Simulation summary

Compound, Space group, System, Functional, Remark, Result, experimental value
cubic NbVLi₂O₆, "Fm-3m, no. 225", -, r2SCAN meta-GGA, -, volume 11.1 Å³ per atom, -
triclinic Al₂Ge₄O₁₁, "P-1, no. 2", -0.5% strain applied along the [010] axis, rev-vdW-DF2, -, electron effective mass 0.43 electron masses, -
BiSb₃Te₆, -, freestanding sheet, GGA-PBE, -, lattice constant a 4.339 Å; lattice constant b 7.529 Å; mean distance to the nearest neighbour 3.045 Å; height between the outermost atoms 7.475 Å, -
orthorhombic CoCrAs₂, "Pmc2₁, no. 26", -, GGA-PBE, -, magnetic moment 0.41 μB per atom, -
tetragonal In₃As₂Sb, "I-4m2, no. 119", -, r2SCAN meta-GGA, -, volume 30.7 Å³ per atom, -
GaAlP2, P3m1, -, GGA-PBE, -, hole mass (harmonic mean over directions) 0.324 m_e, -
cubic ordered GaSb₀.₇₅P₀.₂₅, "P-43m, no. 215", "(001) biaxial strain, ε = -0.5%", GGA-PBEsol, -, volume 26.0 Å³ per atom, -
CoCuAl2, P4/mmm, at 2.5 GPa, GGA-PBE, -, magnetic moment 0.11 μB per atom, -
orthorhombic NbV₂TiO₈, "Cmm2, no. 35", -, GGA-PBEsol, -, volume 10.4 Å³ per atom, -
tetragonal TaLi₂PO₆, "P4/m, no. 83", -, PET-OMAD-S (machine-learned potential), -, bulk modulus 188 GPa, -
orthorhombic Al₆Mo₂Nb, "C222, no. 21", -, r2SCAN meta-GGA, -, volume 15.7 Å³ per atom, -
trigonal ordered Ge₀.₆₂₅Si₀.₃₇₅, "P3m1, no. 156", under an applied pressure of 6 GPa, HSE06 hybrid DFT, -, theoretical smallest direct gap 1.152 eV, -
SnGe2SiO8, Immm, +3% uniaxial strain along [001], GGA-PBEsol, -, volume 10.0 Å³ per atom, -
ZrO2, P42/nmc, "-2.25% uniaxial strain along [110], other dimensions held", GGA-PBEsol, -, static dielectric constant 38.7, "unstrained ZrO2 (tetragonal, P42/nmc): static permittivity = 26 (ceramic, 298 K, at 100 kHz)"
Ni₂CdCl₆, -, "freestanding sheet, keeping the MnNi₂Cl₆ lattice", GGA-PBEsol, -, mean distance to the nearest neighbour 2.376 Å; height between the outermost atoms 2.931 Å; mean distance from the Cd site to its 6 nearest neighbours 2.579 Å, -
VSn3S8, P2/m, -2.4% uniaxial strain along [010], PBE+D3(BJ), -, lattice constant a 6.331 Å; lattice constant b 3.482 Å; lattice constant c 11.36 Å; density 4.402 g/cm³; mean distance to the nearest neighbour 2.480 Å; shortest distance from S to its first shell of neighbours 2.372 Å, -
monoclinic VLaSr₃O₆, "C2/c, no. 15", -, PBE+U, -, formation energy -3.13 eV per atom, -
rhombohedral RuHf₃N₄, "R-3m, no. 166", -, GGA-PBE, -, density 12.86 g/cm³; mean distance to the nearest neighbour 2.223 Å; lattice constant a 3.259 Å; lattice constant c 29.18 Å; mean distance from the Ru site to its 6 nearest neighbours 2.157 Å, -
rhombohedral TiPbO₃, "R3m, no. 160", "uniaxial strain ∥ [0001]: +2%, transverse dimensions constant", GW (G0W0@PBE), -, theoretical smallest direct gap 3.943 eV, -
Ru4Co, R-3m, -2.4% biaxial strain in the (0001) plane, PET-OMat-S (machine-learned potential), -, volume 12.8 Å³ per atom, -
trigonal SnVTe₄, "P3m1, no. 156", alternating spin-up and spin-down (0001) planes, PBE+D3(BJ), -, density of states within about 0.4 eV of the Fermi level 0.753 states/eV per atom; largest spin moment on one atom 1.626 μB; energy relative to the ferromagnetic start 0.15 meV per V atom, -
orthorhombic SnHfO₄, "Cmmm, no. 65", -2.4% strain applied along the [001] axis, GGA-PBEsol, without LO-TO splitting, highest zone-center phonon 769 cm⁻¹, -
monoclinic ZrSi₅N₈, "Pm, no. 6", -, GGA-PBE, -, formation energy -1.03 eV per atom, -
trigonal InGe₂SbSe₅, "P3m1, no. 156", -, rev-vdW-DF2, -, theoretical band gap 0.50 eV, -
MgSiN2, P3m1, +1.5% biaxial strain in the (0001) plane, GGA-PBE, -, theoretical band gap 1.35 eV, "unstrained MgSiN2 (wurtzite-type superstructure, orthorhombic, Pna21): band gap = 5.6 eV (powder, X-ray absorption and emission spectroscopy)"
orthorhombic Pb₂LaNaO₆, "Amm2, no. 38", -, r2SCAN meta-GGA, doubtful, density of states within about 0.2 eV of the Fermi level 0.025 states/eV per atom, -
B4As3Sb, Cm, "-3% biaxial strain in the (001) plane, other dimensions held", AM05, -, "energy relative to the unstrained cell 28.90 meV/atom; mean in-plane stress, positive in tension -11.11 GPa", -
tetragonal Pd₂Pt, "I4/mmm, no. 139", keeping the PtNi₂ lattice, GGA-PBE, -, lowest optical phonon at the zone centre (negative if imaginary) 181.0 cm⁻¹, -
orthorhombic SnVS₄, "Cmmm, no. 65", -, PW91, -, density of states within about 0.2 eV of the Fermi level 0.422 states/eV per atom; spin polarisation near the Fermi level 66.08 %; largest spin moment on one atom 1.403 μB, -
fluorite-type SiO₂, "Fm-3m, no. 225", -, HSE06@PBE, -, theoretical band gap 3.30 eV, SiO2 (amorphous): band gap = 9.3 eV (photoconductivity)
GeSi7C8, P3m1, -, revPBE, -, theoretical band gap 1.89 eV, -
tetragonal ordered Ge₀.₅Si₂.₅N₄, "I-4, no. 82", -, rev-vdW-DF2, -, electron effective mass 0.74 electron masses, -